Simulation summary

| Crystal | Symmetry | Method | Result | measured |
|---|---|---|---|---|
| LiCaVF6 | P312 | r²SCAN+U | electron mass (along c) 29 m_e | - |
| Sr$_{2}$RhIr$_{3}$Ge$_{4}$ | P$\bar{4}$m2 | HSE06 | calculated band gap 0.00 eV | - |
| FeC$_{4}$O$_{4}$Br$_{2}$ | C2 | r²SCAN+U+rVV10 | volume 18.2 Å³ per atom | volume = 18.77 Å³/atom (120 K, diffraction) |
| BiMg2CrO6 | Cmcm | r²SCAN+U | gap slope with pressure -15.1 meV/GPa; calculated gap slope with log volume 1.27 eV; calculated least direct gap slope with log volume 0.98 eV; log moment slope with log volume 0.17; hydrostatic bulk modulus 84.0 GPa | - |
| Sr$_{2}$NiPt$_{3}$Si$_{4}$ | P$\bar{4}$m2 | r²SCAN | nearest neighbours (Ni–Si) 2.43 Å; nearest neighbours (Pt–Si) 2.43 Å; nearest neighbours (Sr–Pt) 3.25 Å | - |
| ReGa3 | P42/mnm | r²SCAN | interband ε2 (3 eV) 10; interband ε2 (5 eV) 19 | - |
| FeRhIr$_{3}$B$_{3}$ | Pmmm | r²SCAN | net moment 0.00 μB per atom | - |
| Y$_{6}$NiBr$_{10}$ | P$\bar{1}$ | r²SCAN + spin-orbit coupling | r2SCAN gap with the coupling 0.58 eV | - |